Simulation summary

With PBEsol, we obtain for BaCaScNbO6 (F-43m) a formation energy of -3.15 eV per atom.
Calculations on CsRbSc2O4 (P-6m2) with PBEsol yield a lowest optical phonon at the zone centre (negative if imaginary) of 56.41 cm⁻¹, a mean electronic relative permittivity of 4.402, a long-wavelength refractive index (mean over directions) of 2.098 and a birefringence (extraordinary less ordinary index) of -0.115.
With PBEsol, we obtain for Lu2SnSe (R-3m) a resistivity at 300 K of 53.3 μΩ cm.
Experiment gives CdTe (F-43m) at ambient pressure a shear modulus of 13.9 GPa (polycrystal) and a Poisson's ratio of 0.4. Experiment gives CdTe (cubic, F-43m) at ambient pressure a C11 of 53.5 GPa. Experiment gives CdTe (zinc blende, F-43m) at ambient pressure a C44 of 20.61 GPa (77 K). Experiment gives CdTe (zincblende, F-43m) at ambient pressure a Young's modulus of 37 GPa and a C12 of 36.81 GPa (298 K). With PET-OMAD-S (machine-learned potential), we obtain for sphalerite-type cadmium telluride (at 1 gigapascals) a shear modulus (Hill average) of 12.87 GPa, a Young's modulus (Hill average) of 35.13 GPa, an elastic constant C11 of 53.29 GPa, an elastic constant C12 of 38.32 GPa, an elastic constant C44 of 18.50 GPa and a Poisson's ratio (Hill average) of 0.365.
With HISS, we obtain for SnCd<sub>4</sub>S<sub>5</sub> (I4/mmm) a volume of 20.9 Å³ per atom.
With HSE06, we obtain for BaHfP2O8 (C2/m) (+1.5% uniaxial strain along [001]) a theoretical band gap of 6.78 eV.
Calculations on LiPtGa2 (Fm-3m) with PET-OMAD-S (machine-learned potential) yield a shear modulus (Hill average) of 21.73 GPa, a Young's modulus (Hill average) of 61.20 GPa, an elastic constant C11 of 113.0 GPa, an elastic constant C12 of 110.2 GPa, an elastic constant C44 of 65.64 GPa and a Poisson's ratio (Hill average) of 0.408.
With rVV10, we obtain for titanium trisulfide (P2<sub>1</sub>/m) a highest zone-centre vibration of the computed cell of 530.6 cm⁻¹.
Measurements on unstrained MgTa2O6 (P42/mnm) find a refractive index of 2.07 (in the basal plane, direct focusing in a polarizing microscope). With PBEsol, we obtain for MgTa2O6 (P42/mnm) (+3% biaxial strain in the (001) plane, other dimensions held) a lowest optical phonon at the zone centre (negative if imaginary) of -27.50 cm⁻¹, a mean electronic relative permittivity of 5.111, a long-wavelength refractive index (mean over directions) of 2.261 and a birefringence (extraordinary less ordinary index) of 0.085.
With r2SCAN, we obtain for Cu<sub>3</sub>Ir<sub>2</sub>Pt (P-6m2) (+2.25% biaxial strain parallel to (0001), zero out-of-plane strain) a density of states within about 0.2 eV of the Fermi level of 1.134 states/eV per atom, an energy relative to the unstrained cell of 24.26 meV/atom and a mean in-plane stress, positive in tension of 11.94 GPa.
Calculations on RbCsSe (P4<sub>2</sub>/mmc) with PBEsol yield a lowest optical phonon at the zone centre (negative if imaginary) of 39.62 cm⁻¹, a mean electronic relative permittivity of 3.552 and a long-wavelength refractive index (mean over directions) of 1.885.
Calculations on barium bismuth oxyborate (C2/m) with SevenNet-l3i5 (machine-learned potential) yield a lowest optical phonon at the zone centre (negative if imaginary) of 32.05 cm⁻¹.